Co6Cd2CN (P4/mmm) / SevenNet-0 (machine-learned potential) / bulk modulus 170 GPa
CoAgCuAl (I-4m2), +2% biaxial strain in the (001) plane, other dimensions held / DFT (PBEsol) / mean distance to the nearest neighbour 2.639 Å / shortest distance from Ag to its first shell of neighbours 2.639 Å / longest distance from Ag to its first shell of neighbours 2.695 Å
B2 ZrRu (Pm$\bar{3}$m) / RPBE / volume 18 Å³ per atom; vs observed: volume = 17.21 Å³/atom (diffraction)
Na$_{2}$TaNbO$_{6}$ (R3), biaxial ε$_{∥}$ = -1.5%, (0001) plane / DFT (PBE) / lattice constant a 5.302 Å / lattice constant c 16.06 Å / density 5.300 g/cm³ / mean distance to the nearest neighbour 1.998 Å / shortest distance from Na to its first shell of neighbours 2.355 Å / longest distance from Na to its first shell of neighbours 2.508 Å
InGaAlP3 (Cm) / r2SCAN+D3(BJ) (remark: doubtful: it includes the strain energy of another functional's geometry) / formation energy -0.5 eV per atom
Ba2BiTaO6 (R-3), -0.8% biaxial strain in the (0001) plane / SevenNet-0+D3(BJ) (machine-learned potential) / volume 16 Å³ per atom
ordered AlAs$_{0.2}$Sb$_{0.8}$ (R3m), biaxial ε$_{∥}$ = -2%, (0001) plane / DFT (PBEsol) / energy relative to the unstrained cell 8.738 meV/atom / mean in-plane stress, positive in tension -2.531 GPa
GaAsP2Se6 (R3) / r2SCAN+rVV10 / lowest optical phonon at the zone centre (negative if imaginary) 32.46 cm⁻¹
Pb$_{2}$HfTiO$_{6}$ (P4/mmm) / DFT (PBEsol) (remark: doubtful) / electron effective mass 0.74 electron masses
SiSn (P63mc) / GFN1-xTB (tight binding) / energy relative to the Pmma structure 543.8 meV/atom
TaGeSi (P3$_{2}$12), biaxial ε$_{∥}$ = +1%, (11$\bar{2}$0) plane / DFT (PBE) / density of states within about 0.2 eV of the Fermi level 0.393 states/eV per atom / energy relative to the unstrained cell 3.884 meV/atom / mean in-plane stress, positive in tension 3.876 GPa
LuScO$_{3}$ (lutetium scandium oxide) (R3m), at the lattice parameters of InScO$_{3}$ / DFT (PBEsol) / mean distance to the nearest neighbour 2.076 Å / mean distance from the Lu site to its 6 nearest neighbours 2.234 Å